Calculated properties

Hf2Zr2CN3 (R-3m) by DFT (r2SCAN) => calculated energy gap 0.00 eV
Cd4Hf3SnO12 (P-1, #2), -3% strain applied along the [001] axis by hybrid DFT (HSE06) => calculated energy gap 3.80 eV
Ag4SeF2 (I4/mmm) by revPBE0 => calculated energy gap 2.75 eV
Cu2GeSTe2 (Imm2, #44) by hybrid DFT (HSE06) => calculated energy gap 0.00 eV
La3Au3AsP2H3 (R3, #146) by HSEsol => calculated energy gap 0.60 eV
BaSr2Mg3O6 (C2, #5), sheared by +4.5% between the [100] and [010] axes by hybrid DFT (HSE06) => calculated energy gap 4.62 eV
Ne (Fm-3m) by HSE03 => calculated energy gap 14.38 eV [observed: Ne (Fm-3m): band gap 21.58 eV (at an unstated temperature, by optical transmission, on a film)]
TlInB2O6 (R-3, #148), -3% equibiaxial strain in (11-20), other strain components zero by DFT (r2SCAN) => calculated energy gap 2.56 eV
Al3B4P5As2 (Imm2, #44) by DFT (r2SCAN) (remark: doubtful: the gap is so narrow that the bands may be crossed or inverted) => calculated energy gap 0.05 eV
stannite Cu2HgSiTe4, at 2 GPa by evGW@r2SCAN => calculated energy gap 0.62 eV
Sn3PtS8 (P-3m1) by rSCAN => calculated energy gap 1.10 eV
V5Se2 (I4/mmm), +4.5% shear strain between [100] and [001] by HSE12 => calculated energy gap 0.00 eV
Pb2Ca2SbBiSe (I4mm) by vdW-DF-cx => calculated energy gap 0.56 eV
BaSrCu2S2F2 (P4mm) by hybrid DFT (HSE06) => calculated energy gap 2.88 eV
Ba2LaTaO6 (R-3, #148), +1.5% uniaxial deformation along [1-100], cell otherwise fixed by BEEF-vdW (remark: doubtful: the cells may differ in a second way, such as a distortion that only some of them made, so their differences needn't come from the stated change) => calculated energy gap 3.68 eV
α-perfluoromethane, at 8 GPa by GLLB-SC => calculated energy gap 16.22 eV